orthorhombic GaLa<sub>3</sub>Ru in #62
functional: DFT (r2SCAN)
number of electrons in occupied 4s states per Ga atom: 1.2
centre of gravity of the occupied Ga 4s states with respect to the Fermi energy: -5.96 eV
number of electrons in occupied 4p states per Ga atom: 2.2
centre of gravity of the occupied Ga 4p states with respect to the Fermi energy: -1.35 eV

Sc2Rh5Ga in Pbam
functional: DFT (r2SCAN)
R(450 nm): 55 %
R(550 nm): 50 %
R(633 nm): 47 %
R(650 nm): 47 %

TlAg(CO3)2 in R-3
functional: DFT (r2SCAN)
m<sub>e</sub>*: 0.81 mₑ

monoclinic Ba<sub>6</sub>IrSr in #15
functional: DFT (r2SCAN)
saturation magnetisation μ_0M_s: 0.021 T
electron spin polarisation at ε<sub>F</sub>: -11 %

Ce4FeBi2 in I4/mmm
functional: r2SCAN+rVV10
saturation magnetisation μ_0M_s: 0.20 T
electron spin polarisation at ε<sub>F</sub>: 43 %

orthorhombic Ag<sub>2</sub>Br<sub>2</sub>ClCu in #36
functional: r2SCAN+rVV10
principal EFG component V<sub>zz</sub> at the Br site: -13.3 ×10²¹ V/m²
electric field gradient asymmetry η at the bromine nucleus: 0.44
Br NQCC (absolute value): 99.2 MHz
frequency of the uppermost Br NQR line: 51.2 MHz
principal EFG component V<sub>zz</sub> at the Cl site: 4.75 ×10²¹ V/m²
electric field gradient asymmetry η at the chlorine nucleus: 0.44

clinoenstatite (MgO<sub>3</sub>Si) in #14
functional: DFT (r2SCAN)
elastic shear modulus: 78.6 GPa
Young's modulus E: 193 GPa
Poisson's ratio (μ): 0.22
density: 3.21 g cm⁻³
hydrostatic bulk modulus: 113 GPa
universal anisotropy: 0.28
experiment: density = 3.21 g/cm³ (clinoenstatite, typical value for natural mineral), bulk modulus = 111.1 GPa (single crystal, single-crystal X-ray diffraction under pressure); MgO3Si (Pbca): Poisson's ratio = 0.215 (295 K, Voigt-Reuss-Hill average of measured elastic constants); MgO3Si (bridgmanite, Pnma): shear modulus = 184.2 GPa; MgO3Si (phase not stated): Young's modulus = 90 GPa (ceramic)

C8H16CuN8Ni in P-1
functional: r2SCAN+rVV10
number of electrons in occupied 2p states per N atom: 3.8
occupied N 2p band center relative to the valence band maximum: -4.90 eV
number of electrons in occupied 1s states per H atom: 0.6
occupied H 1s band center relative to the valence band maximum: -6.58 eV

triclinic Mn<sub>8</sub>NbSc<sub>3</sub> in #1
functional: DFT (r2SCAN)
3d-projected local density of states at the Fermi level per eV per scandium atom: 0.84
4d-projected local density of states at the Fermi level per eV per niobium atom: 1.01
3d-projected local density of states at the Fermi level per eV per manganese atom: 0.57

monoclinic CrMn<sub>8</sub>Nb<sub>3</sub> in #8
functional: DFT (r2SCAN)
Bader volume averaged over Nb sites: 16.4 Å³
Bader volume averaged over Cr sites: 13.9 Å³
Bader volume averaged over Mn sites: 13.9 Å³

monoclinic CoF<sub>6</sub>Sr<sub>2</sub> in #14
functional: hybrid DFT (HSE06)
calculated E<sub>gap</sub>: 5.1 eV

monoclinic C<sub>14</sub>H<sub>18</sub>Cl<sub>2</sub>N<sub>2</sub> in #5
functional: r2SCAN+rVV10
energy spacing of the two uppermost valence bands: 0.18 eV